## UZr2O6 (space group C2/m)
PBEsol results
average nearest-neighbor distance at the 6-coordinate Zr site: 2.095 Å

## L10-ordered PtFe
PBEsol+DMFT results
remark: not the ground state
largest long-lived d-shell local moment in the paramagnetic state: 2.540 Bohr magnetons
max. instantaneous d moment: 2.785 Bohr magnetons

## Ca3MgGe6 (space group Pm)
PBEsol results
volume: 26.1 Å³/atom

## ordered Ba0.5Sr0.5Tl2Te2 (space group P2/m)
rVV10 results
volume: 38.6 Å³/atom

## Pb3Cd3SSe5 (space group P3m1)
HSE06 results
calculated electronic band gap: 0.92 eV

## HfV2C2 (space group C2)
r2SCAN results
volume: 12.0 Å³/atom

## YGaH6 (space group Fm-3m)
r2SCAN results
volume: 14.1 Å³/atom

## Ga2SbAs (space group P-6m2)
r2SCAN results
calculated electronic band gap: 0.00 eV
lab value: GaAs0.5Sb0.5 (alloy, F-43m): band gap 0.81 eV

## K2LiMnH6 (space group P-3m1)
PET-OMat-S (machine-learned potential) results
bulk modulus B_0: 15 GPa

## NiS2 (space group R-3m)
rVV10 results
volume: 18.1 Å³/atom
lab value: NiS2 (Pa-3): volume 15.24 Å³/atom (135 K, diffraction)

## Cs2MoOBr5 (space group I4mm)
r2SCAN results
unit-cell parameter a: 7.618 Å
unit-cell edge length c: 10.77 Å
volumetric mass density: 4.129 g/cc
average nearest-neighbour interatomic distance: 2.667 Å

## CrFe2Rh (space group I4/mmm)
PBEsol results
remark: doubtful
unit-cell parameter a: 3.604 Å
unit-cell edge length c: 7.262 Å
volumetric mass density: 9.384 g/cc
average nearest-neighbour interatomic distance: 2.549 Å